First-principles data

Calculations on C16H12BrN in C2 with r2SCAN+rVV10 yield a volume of 10.3 Å³ per atom.

Calculations on hexagonal Laves phase ZrOs<sub>2</sub> with r²SCAN yield a volume of 16.7 Å³ per atom. In experiments on it, the volume is 16.57 Å³/atom (diffraction).

Calculations on Sc<sub>3</sub>Zr in Pmm2, no. 25 with r²SCAN yield a volume of 24.3 Å³ per atom.

Calculations on ZrIrSi in Pnma, no. 62 with r²SCAN yield a volume of 16.0 Å³ per atom.

With r²SCAN, we obtain for YNi<sub>3</sub>Al<sub>2</sub> in P6/mmm, no. 191 a volume of 14.7 Å³ per atom.

With r²SCAN, we obtain for ScAg2Si2 in I4/mmm a volume of 17.4 Å³ per atom.

Calculations on VNiZn<sub>2</sub> in P4mm, no. 99 with r²SCAN yield a volume of 12.8 Å³ per atom.

Calculations on La8AgAl2 in Immm with r²SCAN yield a volume of 31.3 Å³ per atom.

With r2SCAN+U, we obtain for perovskite CrPuO<sub>3</sub> a volume of 11.5 Å³ per atom.

With r²SCAN, we obtain for CuMgO2 in Cmmm a volume of 10.4 Å³ per atom.

Calculations on Er<sub>2</sub>GeCl<sub>2</sub> in P-3m1, no. 164 with r2SCAN+rVV10 yield a volume of 25.3 Å³ per atom.

With r²SCAN, we obtain for ScMgIr in P-62m, no. 189 a volume of 18.2 Å³ per atom.

With r²SCAN, we obtain for MgAg<sub>6</sub>Al in P4/mmm, no. 123 a volume of 17.0 Å³ per atom.

Calculations on Sr<sub>2</sub>AcBiO<sub>6</sub> in P2<sub>1</sub>/c, no. 14 with r²SCAN yield a volume of 16.4 Å³ per atom.

Calculations on YTi<sub>3</sub>Bi<sub>4</sub> in Fmmm, no. 69 with r²SCAN yield a volume of 23.6 Å³ per atom.

Calculations on Ba<sub>2</sub>MgAs<sub>2</sub> in Cmc2<sub>1</sub>, no. 36 with r2SCAN+rVV10 yield a volume of 32.2 Å³ per atom.

Calculations on C<sub>8</sub>H<sub>9</sub>NO<sub>9</sub>Zn in P-1, no. 2 with r2SCAN+rVV10 yield a volume of 9.2 Å³ per atom.

Calculations on Sc2Tl in P63/mmc with r²SCAN yield a volume of 23.0 Å³ per atom.

With r2SCAN+rVV10, we obtain for K2BeSe2 in Ibam a volume of 26.2 Å³ per atom.

With r²SCAN, we obtain for Ti<sub>2</sub>InN in R-3m, no. 166 a volume of 14.3 Å³ per atom.

Calculations on Pd<sub>2</sub>Cu<sub>5</sub>Ag<sub>2</sub> in C2/m, no. 12 with r²SCAN yield a volume of 13.5 Å³ per atom.

Calculations on Ca<sub>3</sub>MnNb<sub>3</sub>N<sub>8</sub> in R-3m, no. 166 with r²SCAN yield a volume of 12.4 Å³ per atom.

With r2SCAN+U, we obtain for La<sub>2</sub>Cu<sub>2</sub>O<sub>5</sub> in Cc, no. 9 a volume of 13.3 Å³ per atom. Measurements on La2Cu2O5 (Pbam) find a volume of 12.44 Å³/atom (10 K, diffraction).

With r2SCAN+rVV10, we obtain for Tl<sub>2</sub>SeBr<sub>4</sub>Cl<sub>2</sub> in I4/mmm, no. 139 a volume of 28.8 Å³ per atom.